First-principles data

compound & symmetry & case & method & remark & result & measured \\
\hline
α-GeSe & Pnma & sheet, 4 layers & HSE06@PBE & - & calculated smallest direct gap 1.409 eV & GeSe (Pnma): smallest direct gap 1.52 eV (nanostructure, 4 layers, diffuse reflectance) \\
Cd1 H2 Sn1 Sr1(112̄0) surface & P3m1 & 7.1 Å slab & LDA & - & calculated band gap 0.67 eV & - \\
CaPb3I8 & P-3m1 & sheet, 1 layer & PBE+D3(BJ) & - & formation energy -1.12 eV per atom & - \\
Bi1 Sb3 Te6 & Cm & neutral Te-on-Sb antisite defect (Te(Sb)) (site 2 of 3), 30-atom host supercell, chemical potentials taken from the elemental phases & LDA & doubtful: it includes the strain energy of another functional's geometry & formation energy 0.74 eV & - \\
NaGaSe2 & I4/mcm & neutral Se vacancy, 32-atom cell & PBEsol & - & calculated widest gap near the Fermi level 1.243 eV; calculated gap between filled and empty levels 1.243 eV & - \\
Mg6 S1 Se2 Te3 & P6̄2m & - & PET-OMAD-S (machine-learned potential) & - & bulk modulus 56 GPa & - \\
AuAlAsBr & Cc & (010) surface, 13.7 Å film & PBEsol & - & electron affinity 3.52 eV & - \\
Co3Al & Pm-3m & - & PBE & doubtful: it includes the strain energy of another functional's geometry & formation energy -0.16 eV per atom & - \\
chalcopyrite cadmium silicon arsenide & - & - & r2SCAN & - & volume 24.0 Å³ per atom & - \\
Ge2 Ni1 Pt1 Zr2 & P4̄m2 & - & PET-OMat-S (machine-learned potential) & - & formation energy -0.87 eV per atom & - \\
Bi2Se3 & Pnma & (100) surface, 5.8 Å film & HSE06@PBE & - & electron affinity 4.25 eV & - \\
WZ indium phosphide & - & - & PBE & - & calculated smallest direct gap 0.478 eV & InP (P63mc): band gap 1.42 eV (nanostructure, 300 K, photoluminescence) \\
Ge3 N2 O3 & Cmcm & - & PBE & - & electron effective mass 0.20 electron masses & - \\
CdTeMoO6 & P-421m & sheet, 1 layer & r2SCAN+D3(BJ)-ATM & - & ionization energy 8.30 eV & - \\
WC-type niobium nitride(112̄0) surface & P6̄m2 & 4.4 Å slab & PBE & - & mean distance to the nearest neighbour 2.111 Å; distance between the film's outermost nuclei 2.776 Å; shortest distance between two atoms 2.065 Å & - \\
Al3 As4 Ga3 P2 & P3m1 & - & r2SCAN & doubtful: it includes the strain energy of another functional's geometry & formation energy -0.56 eV per atom & - \\
β-tungsten(111) surface & - & 4.0 Å slab & r2SCAN & - & work function 4.60 eV & W (bcc, Im-3m): work function 4.4 eV (single crystal, (111) face, thermionic emission) \\
Bi2 Ge1 Se1 Te3 & R3m & - & rev-vdW-DF2 & - & volume 31.2 Å³ per atom & - \\
C1 Hf1 N1 Zr1(112̄0) surface & R3m & 4.9 Å slab & PBE & - & work function 3.30 eV & - \\
CoAl3 & P4/mmm & (110) surface, 7.8 Å film & PBEsol & - & work function 4.51 eV & - \\
SnO2 & P3121 & - & SevenNet-0 (machine-learned potential) & - & volume 17.7 Å³ per atom & SnO2 (P42/mnm): volume 11.92 Å³/atom (diffraction) \\
Ni1 Pt1 Si2 Ti2 & Pmc2₁ & neutral Ti vacancy (V(Ti)) (next to 4 Ni, 2 Pt, 5 Si and 4 Ti), 24-atom host supercell, chemical potentials taken from the elemental phases & MACE-MPA-0 (machine-learned potential) & - & formation energy 2.92 eV & - \\
ZnSnI5Br & - & sheet & PBEsol & - & mean distance to the nearest neighbour 2.744 Å; height between the outermost atoms 3.360 Å; lattice constant a 6.972 Å; lattice constant b 6.973 Å; mean distance from Br to its 2 nearest neighbours 2.648 Å; mean distance from I to its 2 nearest neighbours 2.835 Å & - \\
Mo1 S1 Se3 W1 & Pmn2₁ & - & PBE+D3(BJ) & - & hole mass (harmonic mean over directions) 0.865 m_e; shear modulus (Hill average) 43.74 GPa; Young's modulus (Hill average) 104.8 GPa; Poisson's ratio (Hill average) 0.198 & - \\